Calculated properties

Compound & Symmetry & Theory & Result & experimental value \\
\hline
orthorhombic Y$_4$Bi$_3$As & Cmmm & r²SCAN+rVV10 & unscreened Drude plasma energy 2.03 eV; unscreened plasma energy (minimum over polarisation directions) 1.92 eV; first (lowest) plasmon energy 15.19 eV; total solar absorptance of an opaque surface 60 %; visible transmittance T$_{vis}$ at a film thickness of 10 nm 37 %; width of the photon-energy range with hyperbolic dispersion 0.00 eV & - \\
Sc4Ir2Ga & R-3m & r²SCAN & ρλ figure of merit along the worst transport axis 22.4 ×10⁻¹⁶ Ω m² & - \\
BaNdFe2O5 & P4/mmm & r²SCAN+U & ratio of bulk modulus to shear modulus 1.85; speed of sound (longitudinal) 6.15 km s⁻¹; transverse elastic wave velocity v$_t$ 3.44 km s⁻¹; Debye-averaged speed of sound 3.83 km s⁻¹; characteristic Debye temperature Θ 481 K; minimal lattice thermal conductivity (k$_{min}$) 1.3 W/(m·K) & - \\
BaTbIO6 & P312 & r²SCAN & m$_e$* in the ab plane 0.60 m0; electron effective mass m$_e$* along the c direction 0.64 m0 & - \\
monoclinic Cs$_2$AgP$_2$O$_7$ & Cc & HSE & computed minimum direct energy gap 2.14 eV & - \\
tetragonal Fe$_4$Pd$_5$Ag & P4/mmm & r²SCAN & plasma frequency 6.31 eV; root-mean-square Fermi velocity 5.70 ×10⁵ m/s; ρλ 8.91 ×10⁻¹⁶ Ω m²; minimum plasma frequency 5.80 eV; ħω_p (max) 6.56 eV; ρλ along the most favorable axis 7.50 ×10⁻¹⁶ Ω m² & - \\
orthorhombic TlSiF$_5$ & Imm2 & r²SCAN & formation energy relative to the convex hull 38 meV/atom; crystal binding energy relative to isolated atoms 4.61 eV per atom; density 4.21 g/cc; formation energy with SOC -2.985 eV per atom & - \\
tetragonal Sr$_2$ZnO$_2$Cl$_2$ & I4/mmm & HSE & computed minimum direct energy gap 5.08 eV; computed band gap with SOC 3.36 eV & band gap 3.66 eV (powder, 295 K, diffuse reflectance) \\
monoclinic RbCuCrTe$_2$Se & P2$_1$/m & HSE & computed band gap 0.00 eV & - \\
Sr3Pt2P3 & Cmcm & r²SCAN & cell volume per atom 22.7 A^3/atom & - \\
tetragonal VPt & P4/mmm & r²SCAN & ε$_2$ at 3 eV excluding the intraband (Drude) term 23; ε$_2$ at 5 eV excluding the intraband (Drude) term 9.2 & - \\
C13H11ClN2O2 & P-1 & r²SCAN+rVV10 shifted to the HSE06 gap & n$_∞$ 1.83; ε$_∞$ 3.34; n(589 nm) 1.89; optical birefringence (λ → ∞) 0.353; Δn(589 nm) 0.415; ν$_d$ 18 & - \\